First-principles data

Formula	Space group	System	Method	Remark	Result	measured
NbNO	I4₁md	-	GGA-PBEsol	-	heat of formation -1.81 eV/atom	-
WTeO₆	P4/mmm	-	GGA-PBEsol	-	calculated smallest direct gap 1.162 eV	-
tetragonal BaTiO₃	P4mm	at 8 GPa	GGA-PBEsol	-	calculated E_gap 1.88 eV	BaTiO3 (P4mm) at ambient pressure: band gap 3.4 eV
Ge2ZrSiO6	Pmm2	-	r²SCAN	-	conduction-band effective mass 0.39 m0	-
GaAlNSb	P3m1	-	GGA-PBEsol	-	DOS near EF (about ±0.2 eV) 0.273 states/eV per atom	-
Au	Fm3̄m	-	SevenNet-0 (machine-learned potential)	-	cell volume per atom 18.1 Å³/atom	volume 16.88 Å³/atom (293 K, diffraction)
ScGeSbTe₄	I4̄m2	-1.5% biaxial strain in the (001) plane	GGA-PBE	-	a-axis lattice constant 5.943 Å; cell length c 11.95 Å; D_calc 5.901 g cm⁻³; average nearest-neighbor distance 2.947 Å; shortest Sc–X distance (X in the first shell) 2.913 Å; maximum distance from Sc to its first-shell neighbors 2.972 Å	-
ThAu	Cmcm	+3% biaxial strain in the (001) plane	GGA-PBEsol	-	DOS near EF (about ±0.2 eV) 1.043 states/eV per atom; energy relative to the unstrained structure 13.85 meV/atom; average in-plane stress (σxx + σyy)/2 (tensile > 0) 2.693 GPa	-
PtNi₃Ge₂Si₂	Pm	+2% uniaxial strain along [001]	r²SCAN	-	DOS near EF (about ±0.2 eV) 0.301 states/eV per atom	-
delta2-MoN	-	+0.75% biaxial strain in the (11-20) plane	rSCAN	-	DOS near EF (about ±0.2 eV) 0.472 states/eV per atom; ⟨vF⟩ 6.945 10⁵ m/s	-
trigonal Te	P3₁21	at 4 GPa	PBE+D3(BJ)	without LO-TO splitting	top zone-centre optical mode 132 cm⁻¹	Te (trigonal, P3121) at ambient pressure: highest zone-centre phonon 140 cm⁻¹ (300 K, Raman scattering)
CdHgZn₃S₅	R3m	-2.25% biaxial strain in the (11-20) plane, other dimensions held	GGA-PBEsol	-	hole effective mass mh* harmonically averaged over directions 0.417 m0; energy relative to the unstrained structure 12.26 meV/atom; average in-plane stress (σxx + σyy)/2 (tensile > 0) -3.999 GPa	-
LuAuGe	P6₃mc	-	GGA-PBE	doubtful	DOS near EF (about ±0.2 eV) 0.150 states/eV per atom	-
TaNbO4	P-421m	-	GGA-PBE	-	DOS near EF (about ±0.4 eV) 0.439 states/eV per atom	-
HfSi₅N₈	R3̄m	on the lattice of GeSi5N8	GGA-PBEsol	-	conduction-band effective mass 0.43 m0	-
Mn₂PI	Cm	-1% uniaxial strain along [100]	GGA-PBE	-	largest atomic spin magnetic moment 3.722 μB; energy relative to the unstrained structure 0.573 meV/atom; uniaxial stress (+ tensile, − compressive) -0.802 GPa	-
Al₂ScN₃	P3m1	-	r²SCAN	-	cell volume per atom 11.7 Å³/atom	-
Hf4CN2	Cmme	at 10 GPa	r²SCAN	-	DOS near EF (about ±0.4 eV) 0.444 states/eV per atom	-
2H-SiGe	-	+1% biaxial strain in the (0001) plane	GFN1-xTB (tight binding)	-	cell volume per atom 23.5 Å³/atom	-
ZrSn₃Te₈	P3̄m1	-	DFT-LDA	-	DOS near EF (about ±0.4 eV) 0.608 states/eV per atom	-
SnPb₃S₄	Cmmm	at 4 GPa	DFT-LDA	-	calculated E_gap 0.00 eV	-
In₃GaTe₂Se₂	F222	-2% uniaxial strain along [001]	r²SCAN	-	a-axis lattice constant 7.048 Å; unit-cell parameter b 11.65 Å; cell length c 11.55 Å; D_calc 5.795 g cm⁻³; average nearest-neighbor distance 2.891 Å; shortest In–X distance (X in the first shell) 2.632 Å	-
TaNb₃C₂N₂	Cm	-	GGA-PBE	-	DOS near EF (about ±0.2 eV) 0.422 states/eV per atom	-
Sb₂Sn₂O₇	Fd3̄m	-	HSE06@PBE	-	calculated E_gap 3.10 eV	-